Simulation summary

## monoclinic HfS3 (#11), Ce incorporated on the Hf sublattice (Ce_Hf), 1-in-12 replacement
r2SCANh results
computed widest gap near the Fermi level: 1.963 eV
computed gap between filled and empty levels: 1.963 eV
experiment: undoped HfS3 (P21/m): band gap 1.95 eV

## rhombohedral Ga4Al3N7 (#160), C incorporated on the N sublattice (C_N) (site 7 of 7), x_C = 14.3%
HSE06 hybrid DFT results
remark: doubtful
computed widest gap near the Fermi level: 1.586 eV
net spin moment of the cell: 0.120 μB
largest spin moment on one atom: 0.064 μB

## tetragonal zircon bismuth vanadate (I4₁/amd), aluminum-for-bismuth substitution, site fraction 1/6
TASK results
computed widest gap near the Fermi level: 3.605 eV
computed gap between filled and empty levels: 3.605 eV

## tetragonal ordered In0.8Ga0.2N (#82), C incorporated on the N sublattice (C_N) (next to 4 In), 1-in-15 replacement
HSE12 results
computed widest gap near the Fermi level: 0.658 eV
computed gap between filled and empty levels: 0.658 eV
net spin moment of the cell: 1 μB
largest spin moment on one atom: 0.482 μB
experiment: In0.8Ga0.2N (alloy, P63mc): band gap 0.98 eV (film, 10 K, photoluminescence)

## trigonal ordered In0.625Ga0.375P0.5As0.5 (#156)
HSE12s results
remark: doubtful: the result may owe much to the strain of another method's geometry
computed widest gap near the Fermi level: 0.927 eV
computed gap between filled and empty levels: 0.927 eV

## alpha-PbO2-type SnO2, W incorporated on the Sn sublattice (W_Sn), 1-in-8 replacement
HISS results
remark: doubtful: the cell may not be fully relaxed
computed widest gap near the Fermi level: 2.990 eV
computed gap between filled and empty levels: 1.723 eV
experiment: SnO2 (Pbcn): band gap 3.74 eV (film, optical transmission)

## Cd6SSe2Te3 (Pmm2), neutral Te-on-Se antisite, 24-atom cell
DD-RSH-CAM results
computed widest gap near the Fermi level: 1.638 eV
computed gap between filled and empty levels: 1.638 eV

## orthorhombic ordered In0.125Ga0.625Al0.25N (#21), neutral antisite Ga on the Al sublattice (Ga_Al), cell size N_atoms = 32
DFT-LDA results
computed widest gap near the Fermi level: 1.724 eV
computed gap between filled and empty levels: 1.724 eV

## monoclinic Cd3Zn4O7 (#8), Mn incorporated on the Zn sublattice (Mn_Zn) (site 3 of 4), 1-in-12 replacement
HSE06 hybrid DFT results
remark: doubtful
computed widest gap near the Fermi level: 1.041 eV

## monoclinic K2AgVS4 (#15), neutral native S interstitial (S_i), cell size N_atoms = 32
HSE06 hybrid DFT results
computed widest gap near the Fermi level: 2.069 eV
computed gap between filled and empty levels: 2.069 eV

## ZnTiNb2O8 (P2)
DD-RSH-CAM results
computed widest gap near the Fermi level: 5.162 eV
computed gap between filled and empty levels: 5.162 eV

## monoclinic ordered Mg0.4Cd0.4Zn0.2S (#8)
HSE06 hybrid DFT results
computed widest gap near the Fermi level: 3.079 eV
computed gap between filled and empty levels: 3.079 eV

## trigonal Ba2Bi2Se5 (#164), neutral Ba-site vacancy (V_Ba), cell size N_atoms = 36
rev-vdW-DF2 results
computed widest gap near the Fermi level: 0.597 eV
computed gap between filled and empty levels: 0.000 eV

## orthorhombic ordered Cd0.5Zn0.5S0.25Se0.75 (#38), Hg incorporated on the Cd sublattice (Hg_Cd), 1-in-8 replacement
r2SCAN meta-GGA results
computed widest gap near the Fermi level: 1.199 eV
computed gap between filled and empty levels: 1.199 eV

## monoclinic ordered GeS0.125Se0.875 (#6), Ga incorporated on the Ge sublattice (Ga_Ge) (site 4 of 6), x_Ga = 12.5%
HSE06 hybrid DFT results
computed widest gap near the Fermi level: 0.721 eV
computed gap between filled and empty levels: 0.000 eV

## orthorhombic Sc3Ga2Al3P8 (#35)
DFT (PBEsol) results
computed widest gap near the Fermi level: 0.767 eV
computed gap between filled and empty levels: 0.767 eV

## CsAlC2O6 (R-3), neutral Al interstitial, 40-atom cell
r2SCAN meta-GGA results
remark: doubtful
computed widest gap near the Fermi level: 2.146 eV

## monoclinic ZrSi2O6 (#15)
HSE06 hybrid DFT results
computed widest gap near the Fermi level: 6.863 eV
computed gap between filled and empty levels: 6.863 eV

## rhombohedral Rb3K2AgSb2 (#166), neutral Rb-site vacancy (V_Rb) (next to 6 K, 2 Rb and 6 Sb), cell size N_atoms = 32
r2SCAN meta-GGA results
computed widest gap near the Fermi level: 1.230 eV
computed gap between filled and empty levels: 0.000 eV

## Cd4HgZn3Se8 (P3m1)
HSE06 hybrid DFT results
computed widest gap near the Fermi level: 1.115 eV
computed gap between filled and empty levels: 1.115 eV

## orthorhombic Cs2PdTe2 (#55)
HSE06 hybrid DFT results
computed widest gap near the Fermi level: 1.677 eV
computed gap between filled and empty levels: 1.677 eV

## BiSF, O substituting for S in a sheet, 8.33% O
HSEsol results
computed widest gap near the Fermi level: 2.676 eV
computed gap between filled and empty levels: 2.676 eV

## MnZn2O3 (Cc), Se substituting for O (site 1 of 3), 1 in 18
HISS results
computed widest gap near the Fermi level: 2.236 eV
computed gap between filled and empty levels: 2.236 eV
net spin moment of the cell: 0.000 μB
largest spin moment on one atom: 4.281 μB

## rhombohedral BiCrF6 (#148), neutral Bi-site vacancy (V_Bi), cell size N_atoms = 32
HSE06 hybrid DFT results
remark: doubtful
computed widest gap near the Fermi level: 2.762 eV

## MgCdZn2Se4 (I-42m), Ag substituting for Mg, 1 in 5
r2SCAN+D3(BJ)-ATM results
remark: doubtful: the cells may be in different spin or electronic states, so their differences needn't come from the stated change
computed widest gap near the Fermi level: 1.643 eV

## CdI2, Ag incorporated on the Cd sublattice (Ag_Cd) in a sheet, 1-in-12 replacement
HSE06 hybrid DFT results
computed widest gap near the Fermi level: 2.752 eV
computed gap between filled and empty levels: 0.292 eV
net spin moment of the cell: 1 μB
largest spin moment on one atom: 0.211 μB

## SrBi2O4 (C2/m), Ga substituting for Bi (site 2 of 2), 1 in 8
M08-HX results
computed widest gap near the Fermi level: 6.455 eV
computed gap between filled and empty levels: 6.455 eV

## SnAt2, Al incorporated on the Sn sublattice (Al_Sn) in a sheet, 1-in-12 replacement
HISS results
computed widest gap near the Fermi level: 1.133 eV
computed gap between filled and empty levels: 1.052 eV
net spin moment of the cell: 1 μB
largest spin moment on one atom: 0.431 μB

## B3 BeS, Sb incorporated on the S sublattice (Sb_S), 1-in-27 replacement
r2SCANh results
computed widest gap near the Fermi level: 2.169 eV
computed gap between filled and empty levels: 0.000 eV
net spin moment of the cell: 1 μB
largest spin moment on one atom: 0.435 μB
experiment: undoped BeS (F-43m): band gap 5.5 eV

## AcCN2F (P21/m)
HSEsol results
computed widest gap near the Fermi level: 4.628 eV
computed gap between filled and empty levels: 4.628 eV

## Cd5STe4 (Cm), neutral Te vacancy (site 4 of 4), 30-atom cell
DFT (PBEsol) results
remark: doubtful
computed widest gap near the Fermi level: 0.382 eV

## cubic NaCaIrH6 (#216), neutral H-site vacancy (V_H), cell size N_atoms = 72
DFT (PBEsol) results
computed widest gap near the Fermi level: 1.407 eV
computed gap between filled and empty levels: 0.536 eV